Calculated properties

- C<sub>11</sub>H<sub>24</sub>Cl<sub>6</sub>Ga<sub>2</sub>Te<sub>2</sub> [P-1]: rVV10 mean atomic volume 12.9 A^3/atom
- Al<sub>2</sub>Se<sub>3</sub> [Pna2<sub>1</sub>], ε_[100] = -1.6%, uniaxial: GGA-PBEsol mean atomic volume 21.3 A^3/atom [measured: unstrained Al2Se3 (Cc): volume = 24.63 Å³/atom (diffraction)]
- K<sub>2</sub>LiCuPbO<sub>4</sub> [Cm]: r²SCAN mean atomic volume 14.5 A^3/atom
- LaCoGe [P4/nmm], FM spin arrangement: r²SCAN (remark: doubtful: it relaxed to a cell whose proportions differ from the given one's by over 8%) mean atomic volume 21.1 A^3/atom [measured: LaCoGe (P4/nmm): volume = 20.60 Å³/atom (diffraction)]
- TiMoSe<sub>4</sub> [Cm]: r2SCAN+D3(BJ) mean atomic volume 20.9 A^3/atom
- H<sub>3</sub>PO<sub>4</sub> [Cm]: SevenNet-0+D3(BJ) (machine-learned potential) mean atomic volume 9.4 A^3/atom [measured: H3PO4 (P212121): volume = 8.68 Å³/atom (295 K, diffraction)]
- Ca4Rh2Au2CN [I4/mmm]: r²SCAN mean atomic volume 19.3 A^3/atom
- C<sub>6</sub>H<sub>11</sub>I<sub>3</sub>N<sub>2</sub>O [P2<sub>1</sub>/c], P = 2 GPa: r²SCAN mean atomic volume 12.3 A^3/atom [measured: C6H11I3N2O (P21/c) at ambient pressure: volume = 13.64 Å³/atom (150 K, diffraction)]